Simulation summary

Q: What does DFT (PBEsol) give for scheelite-type barium molybdate(VI) (at 12 GPa)?
A: The V/N is 14.2 Å³ per atom.
In the lab, BaMoO4 (I41/a) at ambient pressure shows a volume of 16.67 Å³/atom (298 K, diffraction).

Q: What does DFT (PBE) give for Al1 C1 W1 Zr1 (No. 186)?
A: The DOS within ~0.2 eV of E_F is 0.472 states/eV per atom.